Simulation summary

PET-OMat-S (machine-learned potential) gives zinc-blende BP in F-43m an atomic volume of 12 Å³ per atom. When it is measured, the volume is 11.77 Å³/atom (diffraction).
MACE-MPA-0 (machine-learned potential) gives MoAlB MAB phase an atomic volume of 12 Å³ per atom. Experiment gives MoAlB (Cmcm) a volume of 11.61 Å³/atom (diffraction).
PET-OMAD-S (machine-learned potential) predicts that Sc2BC2 in Fmmm, orthorhombic has an atomic volume of 12 Å³ per atom.
PBE gives delta-WN in P-6m2 an atomic volume of 10 Å³ per atom. As measured, WN (P-6m2) has a volume of 10.23 Å³/atom (diffraction).
r²SCAN+rVV10 predicts that HfZr2TiO8 in I-42m has an atomic volume of 11 Å³ per atom.
PW91 gives zinc-blende SiGe in F-43m, cubic an atomic volume of 22 Å³ per atom.
PET-OMAD-S (machine-learned potential) predicts that AuCuGe2 in P-3m1 has an atomic volume of 17 Å³ per atom.
PBEsol gives CsK in Pm-3m, cubic an atomic volume of 88 Å³ per atom.
Stillinger-Weber (force field) predicts that Hg2STe in P3m1 has an atomic volume of 29 Å³ per atom.
PBEsol gives TiNbSi4 in Pmma, orthorhombic an atomic volume of 14 Å³ per atom.
PBEsol predicts that Ga2PAs in P3m1, trigonal has an atomic volume of 21 Å³ per atom.
PBEsol gives rock-salt PbSe an atomic volume of 28 Å³ per atom. Measurements on PbSe (Fm-3m) find a volume of 28.45 Å³/atom (120 K, diffraction).
PBEsol predicts that RhCuAl2 in P4/mmm has an atomic volume of 13 Å³ per atom.
LDA gives CuAuSn in I4/mmm, tetragonal an atomic volume of 17 Å³ per atom.
LDA predicts that CaMg7O2F12 in Pm, monoclinic (remark: doubtful: the cell isn't fully relaxed) has an atomic volume of 11 Å³ per atom.
PBE gives dhcp La an atomic volume of 37 Å³ per atom. Measurements on La (P63/mmc) find a volume of 37.42 Å³/atom (diffraction).
PET-MAD-S 1.6 (machine-learned potential) gives InAlAsSb in R3m an atomic volume of 23 Å³ per atom.
SevenNet-0 (machine-learned potential) predicts that GaAlP2 in P-4m2, tetragonal has an atomic volume of 21 Å³ per atom.
PET-OMat-S (machine-learned potential) gives Al4Sb3As in P-43m, cubic an atomic volume of 28 Å³ per atom.
PET-OMat-S (machine-learned potential) predicts that CsCl-type LiPd has an atomic volume of 13 Å³ per atom. In experiments on it, the volume is 13.31 Å³/atom (diffraction).
MACE-MPA-0 (machine-learned potential) predicts that alpha-Zr in P63/mmc has an atomic volume of 23 Å³ per atom. Experiment gives it a volume of 23.28 Å³/atom (diffraction).
r2SCAN predicts that WZrSi2 in Pmc21 has an atomic volume of 16 Å³ per atom.
MACE-MPA-0 (machine-learned potential) predicts that TiNb3 in Fm-3m, cubic has an atomic volume of 18 Å³ per atom.
r²SCAN+D3(BJ) predicts that Ga4Se3S in Cm has an atomic volume of 24 Å³ per atom.